Simulation summary

HSE06 run on CdZn2S3 [I-4m2], neutral O in an interstitial position, 30 atoms per supercell finished: calculated largest gap near EF = 2.690 eV, calculated occupied-unoccupied gap = 2.690 eV
HSE06@PBE run on GeSi3O8 [C2], N replacing O (site 2 of 4), doped with 12.5% nitrogen (remark: doubtful) finished: calculated largest gap near EF = 3.060 eV
LDA run on NaCu7O4 [C2/m], N substituting for O (4-fold site), 1 in 8 finished: calculated largest gap near EF = 0.827 eV, calculated occupied-unoccupied gap = 0.000 eV
LDA run on LiOH, sheet finished: calculated largest gap near EF = 4.003 eV, calculated occupied-unoccupied gap = 4.003 eV
HSE03 run on InAlN2 [P3m1], neutral N self-interstitial, +1.5% biaxial strain in the (0001) plane of the ordered structure, 36-atom supercell (remark: doubtful) finished: calculated largest gap near EF = 0.556 eV [observed: Al0.5In0.5N (alloy, wurtzite, P63mc): optical gap = 2.56 eV (film, sputtered on sapphire, degenerate n-type 10^20-10^21 cm-3, Burstein-Moss shifted)]
PBEsol run on Al7Te10 [R32] finished: calculated largest gap near EF = 1.421 eV, calculated occupied-unoccupied gap = 1.421 eV
HSE06@PBE run on Cd3Se2Te [Cmc21], neutral Te vacancy, 36-atom cell finished: calculated largest gap near EF = 1.857 eV, calculated occupied-unoccupied gap = 1.857 eV
HSE03 run on TiSi2O6 [C2] finished: calculated largest gap near EF = 5.546 eV, calculated occupied-unoccupied gap = 5.546 eV
PBE run on Ba2OI2 [Ibam] finished: calculated largest gap near EF = 3.143 eV, calculated occupied-unoccupied gap = 3.143 eV
HSE06 run on ZrSiC2 [R3m], N substituting for C (next to 1 Si), under +3.6% of biaxial strain in the (0001) plane (on the ordered crystal's own axes), 1 in 14 finished: calculated largest gap near EF = 1.790 eV, calculated occupied-unoccupied gap = 0.000 eV, net spin magnetic moment per cell = 1 μ_B, maximum local spin moment = 0.069 μ_B
PBE run on Ga5AlN6 [P3m1] finished: calculated largest gap near EF = 1.969 eV, calculated occupied-unoccupied gap = 1.969 eV
PBE run on TiSiC2 [P3m1], Sc replacing Ti (site 2 of 3), 1 out of 9 finished: calculated largest gap near EF = 0.731 eV, calculated occupied-unoccupied gap = 0.000 eV
PBEsol run on Li2BrI [P3m1], neutral Br vacancy, 36-atom cell finished: calculated largest gap near EF = 2.509 eV, calculated occupied-unoccupied gap = 0.712 eV
PBE0 run on In3AlS6 [R3], Sn replacing In (site 1 of 3), 1 out of 9 finished: calculated largest gap near EF = 1.168 eV, calculated occupied-unoccupied gap = 0.000 eV
mBJ run on GaAl7As4Sb4 [P1] finished: calculated largest gap near EF = 1.164 eV, calculated occupied-unoccupied gap = 1.164 eV
HSE06@PBE run on rock-salt CaS [Fm-3m], neutral S vacancy, 32-atom cell finished: calculated largest gap near EF = 2.662 eV, calculated occupied-unoccupied gap = 0.885 eV [observed: undoped CaS (Fm-3m): band gap = 4.4 eV]
PBEsol run on InGaAlP3 [P3m1], Pb replacing In, 1 out of 4 finished: calculated largest gap near EF = 0.400 eV, calculated occupied-unoccupied gap = 0.000 eV
GFN1-xTB (tight binding) run on β-CuI [P63mc] finished: calculated largest gap near EF = 2.696 eV, calculated occupied-unoccupied gap = 2.696 eV [observed: CuI (sphalerite, F-43m): band gap = 2.95 eV (298 K, direct)]
mBJ run on GeTi2VO8 [Cmm2] (remark: doubtful) finished: calculated largest gap near EF = 2.103 eV
HSE06 run on CO2 [P3121] finished: calculated largest gap near EF = 8.418 eV, calculated occupied-unoccupied gap = 8.418 eV
PBE run on t-LaNbO4, Sr replacing La, 1 out of 4 (remark: doubtful: it relaxed to a cell whose proportions differ from the given one's by over 8%) finished: calculated largest gap near EF = 4.182 eV, calculated occupied-unoccupied gap = 0.000 eV [observed: undoped LaNbO4 (monoclinic fergusonite, C2/c): band gap = 4.35 eV (powder, UV-vis diffuse reflectance)]
LDA run on 2H-MoTe2, neutral Mo-on-Te antisite, -2% biaxial strain in the (0001) plane, 24-atom supercell finished: calculated largest gap near EF = 0.259 eV, calculated occupied-unoccupied gap = 0.000 eV [observed: undoped MoTe2 (2H hexagonal, P63/mmc): band gap = 0.83 eV]
PBE+D4 run on MgZn4O5 [R3m], neutral O vacancy (site 2 of 5), 30 atoms per supercell finished: calculated largest gap near EF = 0.765 eV, calculated occupied-unoccupied gap = 0.765 eV [observed: Mg0.2Zn0.8O (wurtzite, P63mc): band gap = 3.58 eV (film, 300 K, UV-Vis transmittance and reflectance)]
r²SCAN run on Ga3AlP2As2 [P3m1], neutral Al self-interstitial, 32 atoms per supercell finished: calculated largest gap near EF = 1.035 eV, calculated occupied-unoccupied gap = 0.000 eV